GeSn<sub>3</sub>S<sub>5</sub>Te<sub>3</sub> [P3m1] by mBEEF (remark: doubtful: it includes the strain energy of another functional's geometry) => enthalpy of formation -0.14 eV atom⁻¹
TaHf<sub>7</sub>N<sub>4</sub> [P3m1] by HSE06 hybrid DFT => volume per atom 15.2 Å³ per atom
half-Heusler TiCoAs [F-43m] by PET-OMat-S (machine-learned potential) => enthalpy of formation -0.83 eV atom⁻¹
MgTiPd<sub>2</sub> [Cmmm] by PET-MAD-S 1.6 (machine-learned potential) => bulk modulus K 108 GPa
Zr<sub>3</sub>S<sub>4</sub>Te<sub>2</sub> [P-3m1] by HSE06+D3(BJ) (remark: doubtful: it includes the strain energy of another functional's geometry) => enthalpy of formation -1.55 eV atom⁻¹
BaNiPb<sub>3</sub> [I4mm] by r2SCAN meta-GGA => mass density 9.630 g cm⁻³, avg. NN distance r<sub>NN</sub> 2.832 angstrom, a 5.014 angstrom, c-axis lattice parameter 11.21 angstrom, d<sub>avg</sub> (Pb site to first-shell neighbours) 2.662 angstrom
Hf<sub>2</sub>GaC [R3m] by GGA-PBEsol => bulk modulus K 146 GPa
Nb<sub>4</sub>TiC<sub>3</sub> [P6<sub>3</sub>/mmc] by MACE-MPA-0 (machine-learned potential) => lowest zone-center optical phonon frequency (negative if imaginary) 30.15 cm^-1
PtCo3Al4 [P4/mmm] by MACE-MPA-0 (machine-learned potential) => C<sub>44</sub> 113.5 GPa, Hill-averaged Poisson ratio 0.315, speed of sound (longitudinal, polycrystalline) 6.101 km/s, shear sound speed (polycrystalline) 3.169 km/s, θ<sub>D</sub> from the mean sound velocity 457.3 K
AmO<sub>2</sub> [I4<sub>1</sub>/amd] by AM05+U => largest local spin magnetic moment μ<sub>spin</sub> 5.405 Bohr magnetons
Ta2NbW5 [Fmmm] by SOGGA => calculated energy band gap 0.00 eV
NiAuSn2 [P21/m] by GGA-PBEsol => mean bond length between the Au site and its 9 nearest neighbours 2.892 angstrom
Sc4CoAg2Ga [R-3m] by r2SCAN+rVV10 => density of states within about 0.2 eV of the Fermi energy 0.624 states/eV per atom
Mo<sub>3</sub>VSe<sub>4</sub>Te<sub>4</sub> [Pm] by rev-vdW-DF2 => density of states within about 0.4 eV of the Fermi energy 0.404 states/eV per atom
BaSiO3 [R-3m], -0.75% biaxial strain in the (0001) plane by GGA-PBEsol => calculated energy band gap 3.81 eV
Rb2HfClBr5 [I4mm] by GGA-PBEsol (remark: without LO-TO splitting) => highest optical phonon frequency at Γ 293 cm^-1
Ti2CoCuAl4 [R-3m] by SevenNet-l3i5 (machine-learned potential) => modulus of rigidity (Hill average) 22.91 GPa, VRH-averaged elastic modulus E 64.66 GPa, C<sub>11</sub> 153.3 GPa, C<sub>12</sub> 113.4 GPa, C<sub>13</sub> 81.51 GPa, C<sub>33</sub> 234.4 GPa
BaPbTe<sub>2</sub> [P4/mmm] by GGA-PBEsol => volume per atom 37.9 Å³ per atom
HfMoSe4 [No. 8] by r2SCAN+D3(BJ) => density of states within about 0.2 eV of the Fermi energy 0.524 states/eV per atom
ZrTiO<sub>4</sub> [P-42<sub>1</sub>m] by RS-DDH => calculated energy band gap 3.88 eV; vs experimental value: ZrTiO4 (alloy, Pbcn): band gap 3.65 eV (diffuse reflectance at room temperature)
LaY<sub>2</sub>O<sub>4</sub> [Cmcm] by r2SCAN meta-GGA => θ<sub>D</sub> from the mean sound velocity 468.7 K
MgZrRhIn [F-43m] by r2SCAN+rVV10 => enthalpy of formation -0.55 eV atom⁻¹
Lu<sub>2</sub>YAlO<sub>6</sub> [R-3] by SevenNet-0 (machine-learned potential) => C<sub>44</sub> 50.22 GPa, Hill-averaged Poisson ratio 0.271, speed of sound (longitudinal, polycrystalline) 5.551 km/s, shear sound speed (polycrystalline) 3.111 km/s, θ<sub>D</sub> from the mean sound velocity 442.5 K
HfSn<sub>4</sub>S<sub>8</sub>Se<sub>2</sub> [C2/m] by r2SCAN+D3(BJ) => a 22.92 angstrom, cell length b 3.675 angstrom, c-axis lattice parameter 8.701 angstrom, mass density 4.994 g cm⁻³, avg. NN distance r<sub>NN</sub> 2.574 angstrom, cell angle beta (conventional cell) 104.3 degrees
Ag2NiCu2Al5 [Cm] by r2SCAN meta-GGA => enthalpy of formation -0.21 eV atom⁻¹
V2GaGe [P63/mmc] by PET-OMAD-S (machine-learned potential) => bulk modulus K 125 GPa
RbLiWO<sub>4</sub> [P31c] by GGA-PBEsol (remark: doubtful) => reciprocal of the direction-averaged inverse hole effective mass 3.534 m_e
BN [F-43m] by revTPSS => volume per atom 5.9 Å³ per atom; vs experimental value: volume 5.91 Å³/atom (diffraction)
Nb<sub>2</sub>Fe<sub>3</sub>Pt<sub>3</sub> [Pmmm] by BLYP (remark: doubtful: it includes the strain energy of another functional's geometry) => enthalpy of formation -0.36 eV atom⁻¹
Mn4C2PSe [P-6m2] by HSE06 hybrid DFT => density of states within about 0.2 eV of the Fermi energy 0.252 states/eV per atom, DOS spin polarization near E<sub>F</sub> 69.49 %, largest local spin magnetic moment μ<sub>spin</sub> 4.039 Bohr magnetons
YGa<sub>2</sub>AlN<sub>4</sub> [I-4] by r2SCAN meta-GGA => reciprocal of the direction-averaged inverse hole effective mass 1.743 m_e, modulus of rigidity (Hill average) 63.99 GPa, VRH-averaged elastic modulus E 170.5 GPa, C<sub>11</sub> 235.8 GPa, C<sub>12</sub> 135.7 GPa
LuGaO<sub>3</sub> [Imma] by DFT-LDA => enthalpy of formation -2.96 eV atom⁻¹